- Al4InSb5 (I-4m2), biaxially strained by -1.6% in the (001) plane: LDA volume per atom 28.9 Å³/atom
- GaInSe2 (R3m): HSE06+D3(BJ) formation energy from the elements -0.61 eV/atom
- vacancy-ordered double perovskite Rb2ZrCl6 (Fm-3m): PBEsol volume per atom 28.7 Å³/atom [measured: volume 29.29 Å³/atom (diffraction)]
- Na2SiTeO6 (R3): HSE06 theoretical smallest valence-to-conduction band gap at the same k-point 5.402 eV
- PdRb2H6 (Fm-3m), +1.6% [110] uniaxial strain, lateral dimensions fixed: PBEsol strain energy 0.324 meV atom⁻¹, tension-positive uniaxial stress 0.382 GPa
- AuCdSr2 (Amm2): r²SCAN volume per atom 32.3 Å³/atom
- PdNiCo2Zr8 (P422): HSE06 lowest Γ-point phonon frequency excluding acoustic modes (imaginary reported as negative) 51.28 cm^-1
- BeMgSbH (P3m1): r²SCAN DOS near E_F (about ±0.2 eV) 0.110 states/eV per atom